Computed values

rhombohedral intermetallic TaIrCoAl in R3m, #160 | SCAN0 | maximum site-projected spin moment 1.884 Bohr magnetons
tetragonal chromium copper scandium nitride CrCu2ScN in P4/mmm, #123 | GAM (remark: doubtful: a reported test of magnetic order or of stability may not show what is said of it) | maximum site-projected spin moment 2.963 Bohr magnetons
rhombohedral manganese chromium tin oxide MnCr2SnO6 in R3, #146 | HISS | maximum site-projected spin moment 4.374 Bohr magnetons
Cs2KCuF6 double perovskite, -2.4% biaxial strain in the (111) plane | HSE06 hybrid DFT | maximum site-projected spin moment 1.303 Bohr magnetons | E(ε) − E(0) 4.037 meV atom⁻¹ | mean in-plane stress σ_∥ (positive = tensile) -1.501 GPa
trigonal calcium manganese phosphide CaMn2P2 in P-3m1, #164, +1.5% uniaxial strain along [0001] | HSE06 hybrid DFT | maximum site-projected spin moment 4.518 Bohr magnetons [measured: CaMn2P2 (P-3m1): ordered moment = 4.2 μB (for Mn, give or take 0.5, at a low temperature, by neutron diffraction, on a single crystal)]
triclinic gadolinium copper oxide Gd3CuO6 in P-1, #2 | PBEsol+SOC | maximum site-projected spin moment 6.728 Bohr magnetons | highest atom-resolved orbital moment m_L in absolute value 0.017 Bohr magnetons
RbIrF6 in R-3m | r2SCAN meta-GGA | maximum site-projected spin moment 1.067 Bohr magnetons
WCrO4 in Immm | PBEsol+SOC | maximum site-projected spin moment 2.550 Bohr magnetons | highest atom-resolved orbital moment m_L in absolute value 0.052 Bohr magnetons
orthorhombic CuGeO3, -0.5% uniaxial strain along [010] | r2SCAN+D3(BJ) (remark: not the ground state) | maximum site-projected spin moment 0.713 Bohr magnetons | E(ε) − E(0) 0.296 meV atom⁻¹ | uniaxial tensile stress (negative in compression) -1.611 GPa
trigonal barium calcium iron oxide Ba3CaFe2O9 in P-3m1, #164 | DFT (PBEsol) | maximum site-projected spin moment 2.127 Bohr magnetons
NiWO4 in P2/c, -1.5% biaxial strain in the (100) plane | BLYP+U (remark: not the ground state) | maximum site-projected spin moment 1.773 Bohr magnetons [measured: NiWO4 (P2/c): ordered moment = 2.25 μB (for Ni, by neutron diffraction, on a single crystal)]
rhombohedral iron gold fluoride FeAuF6 in R-3, #148 | HSE06 hybrid DFT | maximum site-projected spin moment 4.190 Bohr magnetons